{"formula": "BiPd", "sg": "P6_3/mmc", "xc": "anisotropic Eliashberg theory in PBEsol", "superconducting transition temperature from anisotropic Eliashberg theory [K]": 0.5, "observed": "BiPd (α, P21): superconducting temperature = 3.7 K (single crystal, tunnel diode oscillator)"}
{"formula": "HgPbCaF6", "sg": "P3m1", "xc": "r2SCAN", "volumetric mass density [g/cm^3]": 6.93, "formation energy with respect to competing phases [meV atom⁻¹]": 16, "E_coh [eV per atom]": 3.97}
{"formula": "rhombohedral BiBa2SbO6", "xc": "r2SCAN", "effective hole mass m_h* along the direction of largest mass [m_0]": 0.82, "energy separation between the highest and second-highest valence bands at the VBM k-point [eV]": 1.17, "minimum energy separation to the next conduction band for states near the CBM [eV]": 2.29, "minimum VB1–VB2 splitting over states near the VBM [eV]": 1.07, "energy separation between the CBM and the opposite-spin conduction band edge [eV]": 0.00, "absolute VBM offset between spin channels [eV]": 0.00}
{"formula": "LuAcO3", "sg": "Pnma", "case": "temperature: 300", "xc": "Boltzmann equation in PET-OMat, on a structure that the potential relaxed and DFT didn't", "off-diagonal share of the lattice thermal conductivity at 300 K in an MLIP-based BTE calculation [%]": 12, "fractional four-phonon scattering rate Γ_4/Γ_tot of heat-carrying phonons at 300 K from the Boltzmann transport equation (BTE) using an ML interatomic potential [%]": 9, "MLIP-BTE mean free path Λ_50 at 50% thermal conductivity accumulation at 300 K [nm]": 32.8}
{"formula": "α-MoSi2", "sg": "I4/mmm", "xc": "r2SCAN", "volume per atom [Å³/atom]": 13.4, "observed": "volume = 13.42 Å³/atom (diffraction)"}
{"formula": "CuPd2Li", "sg": "R-3m", "xc": "r2SCAN", "net magnetization [Bohr magnetons per atom]": 0.00}
{"formula": "CsZnPS4", "sg": "I222", "xc": "r2SCAN+rVV10", "calculated E_g [eV]": 3.05}
{"formula": "SnNa4Sb3", "sg": "Amm2", "xc": "r2SCAN+rVV10", "formation energy with respect to competing phases [meV atom⁻¹]": 44, "DOS at E_F [per eV per atom]": 0.18}
{"formula": "Ag5PS4Cl2", "sg": "Amm2", "xc": "HSE06", "calculated smallest direct band-gap energy E_g,dir [eV]": 2.91}
{"formula": "NaBaPtH5", "sg": "Imm2", "xc": "r2SCAN", "volumetric mass density [g/cm^3]": 5.05, "formation energy with respect to competing phases [meV atom⁻¹]": 22, "E_coh [eV per atom]": 3.11}
{"formula": "Ta2O5", "sg": "Cmmm", "xc": "r2SCAN+rVV10", "lowest optical phonon frequency [cm⁻¹]": -30, "maximum phonon frequency ω_max at Γ (with NAC) [cm⁻¹]": 1016}
{"formula": "K3PS3", "sg": "R3m", "xc": "r2SCAN", "volumetric mass density [g/cm^3]": 2.11, "formation energy with respect to competing phases [meV atom⁻¹]": 47, "E_coh [eV per atom]": 3.22}
{"formula": "Se2S", "sg": "P3m1", "xc": "r2SCAN", "effective hole mass m_h* along the direction of largest mass [m_0]": 0.50, "energy separation between the highest and second-highest valence bands at the VBM k-point [eV]": 0.64, "minimum energy separation to the next conduction band for states near the CBM [eV]": 0.48, "minimum VB1–VB2 splitting over states near the VBM [eV]": 0.44, "r2SCAN mean in-plane electron effective mass m_e* [m_0]": 0.11}
{"formula": "GeSi", "sg": "P6_3mc", "xc": "HSE06", "calculated E_g [eV]": 1.05, "observed": "Si0.5Ge0.5 (alloy, amorphous): optical gap = 1.45 eV (film, hydrogenated a-Si,Ge:H, about 50 at.% Ge, glow discharge, Tauc plot)"}
{"formula": "La2SbH3", "sg": "P-3m1", "xc": "r2SCAN", "ΔH_f [eV per atom]": -0.94}
{"formula": "Sb2S3", "sg": "R-3m", "xc": "r2SCAN", "volume per atom [Å³/atom]": 25.4, "observed": "Sb2S3 (Pnma): volume = 24.30 Å³/atom (diffraction)"}